DFT results

Q: What does r2SCAN meta-GGA give for orthorhombic Mg-Rh-Sn compound Mg₂Rh₃Sn [Cmmm, no. 65]?
A: The average volume per atom is 15 Å³ per atom.

Q: What does r2SCAN meta-GGA give for orthorhombic yttrium aluminum selenide Y₅Al₂Se₂ [Cmce, no. 64]?
A: The average volume per atom is 25 Å³ per atom.

Q: What does r2SCAN meta-GGA give for ZnAlON [Pmc21]?
A: The average volume per atom is 11 Å³ per atom.

Q: What does r2SCAN meta-GGA give for cubic Ra₂InSbO₆ [Fm-3m, no. 225]?
A: The average volume per atom is 15 Å³ per atom.

Task: estimate the r2SCAN meta-GGA result for Cu2ZnIn [P4/mmm].
Answer: average volume per atom 14 Å³ per atom

Task: estimate the r2SCAN meta-GGA result for LiSrCeS3 [Pnma].
Answer: average volume per atom 23 Å³ per atom

Q: What does r²SCAN+U give for SrYPuO6 [P-31c]?
A: The average volume per atom is 16 Å³ per atom.

Q: What does r2SCAN meta-GGA give for phase A (Mg₇Si₂O₈(OH)₆)?
A: The average volume per atom is 9 Å³ per atom.
Experiment gives Mg7Si2O8(OH)6 (P63) a volume of 8.81 Å³/atom (diffraction).

Task: estimate the r2SCAN meta-GGA result for trigonal La-Ag-Zn compound La₂Ag₆Zn [P-3m1, no. 164].
Answer: average volume per atom 22 Å³ per atom

Task: estimate the r2SCAN meta-GGA result for rhombohedral La-Pt-Ga-Al compound LaPt₄GaAl₂ [R-3m, no. 166].
Answer: average volume per atom 18 Å³ per atom

Task: estimate the r2SCAN meta-GGA result for rhombohedral Sc-Cu-Ag-Al compound Sc₄CuAg₂Al [R-3m, no. 166].
Answer: average volume per atom 19 Å³ per atom

Q: What does r2SCAN meta-GGA give for monoclinic La-Rh-Zn compound La₂Rh₂Zn [C2/c, no. 15]?
A: The average volume per atom is 22 Å³ per atom.